Calculated properties

Formula & Symmetry & Case & Functional & Remark & Mean atomic volume [A^3/atom] & measured \\
\hline
Sn$_{6}$Si$_{3}$C & I$\bar{4}$m2 & at 2 GPa & SG4 & - & 24.8 & - \\
Ru2NiRhAl2 & P4mm & at 5 GPa & DFT (r2SCAN) & - & 12.7 & - \\
Lu$_{3}$ScGe$_{4}$ & Cm & +1% biaxial strain in the (010) plane & MACE-MPA-0 (machine-learned potential) & - & 21.3 & - \\
Sr$_{10}$N$_{4}$SeS$_{3}$ & P1 & -2% biaxial strain in the (010) plane & r2SCAN+D3(BJ) & - & 24.4 & - \\
AgCu$_{4}$NiSn$_{2}$ & Pmm2 & -2% uniaxial strain along [010] & DFT (r2SCAN) & - & 14.5 & - \\
BiOF & R$\bar{3}$m & - & PET-OMat-S+D3(BJ) (machine-learned potential) & - & 15.4 & BiOF (P4/nmm): volume = 14.57 Å³/atom (diffraction) \\
V$_{5}$MnSi$_{2}$ & P$\bar{4}$m2 & -0.75% uniaxial strain along [001] & DFT (PBEsol) & - & 12.1 & - \\
Au$_{2}$HgSiSe$_{4}$ & I$\bar{4}$2m & - & MACE-MPA-0 (machine-learned potential) & - & 26.4 & - \\
Cs$_{2}$HgSe$_{2}$ & C2/m & +2.4% biaxial strain in the (001) plane & DFT (PBEsol) & - & 43.4 & unstrained Cs2HgSe2 (Pbam): volume = 39.83 Å³/atom (100 K, diffraction) \\
Nb4ZrSTe9 & Cm & - & r2SCAN+rVV10 & - & 27.4 & - \\
ZrTiVN$_{3}$ & P3m1 & +1.6% biaxial strain in the (0001) plane & PET-OMat-S (machine-learned potential) & - & 10.4 & - \\
Hf$_{3}$In & P6$_{3}$/mmc & - & DFT (PBEsol) & - & 21.0 & - \\
CuAgIrBr$_{6}$ & R3 & +2.4% biaxial strain in the (0001) plane & rVV10 & - & 26.2 & - \\
Ni$_{4}$Cu$_{5}$Sn$_{3}$ & P3m1 & +0.5% biaxial strain in the (11-20) plane & hybrid DFT (HSE06) & - & 13.5 & - \\
CaCoRuGe$_{2}$ & I$\bar{4}$m2 & +1.6% uniaxial strain along [001] & DFT (PBEsol) & - & 17.0 & - \\
AgNbS3 & P21/m & - & rev-vdW-DF2 & - & 19.9 & - \\
Co3Ga & Fm-3m & - & DFT (LDA) & - & 10.7 & - \\
Y$_{4}$ZrN$_{5}$ & I4/m & - & DFT (r2SCAN) & - & 14.0 & - \\
C$_{22}$F$_{14}$ & C2/m & at 8 GPa & r2SCAN+D3(BJ) & - & 9.7 & C22F14 (C2/m) at ambient pressure: volume = 12.50 Å³/atom (diffraction) \\
GaVO$_{4}$ & Cmcm & -0.75% uniaxial strain along [100] & PET-OMat-S+D3(BJ) (machine-learned potential) & - & 11.8 & - \\
Cu$_{2}$MnGeS$_{4}$ & I$\bar{4}$2m & +2% biaxial strain in the (001) plane & SevenNet-0 (machine-learned potential) & - & 19.5 & - \\
V$_{3}$As$_{2}$ & P4/m & - & CHGNet 0.3.0 (machine-learned potential) & - & 14.7 & volume = 14.78 Å³/atom (diffraction) \\
RhCo$_{2}$Ni & Pmm2 & -0.75% biaxial strain in the (001) plane & DFT (PBEsol) & - & 11.3 & - \\
Cr$_{3}$FeCo$_{4}$ & I4/mmm & +1.5% biaxial strain in the (001) plane & MEAM (force field) & doubtful: it relaxed to a cell whose proportions differ from the given one's by over 8% & 11.4 & - \\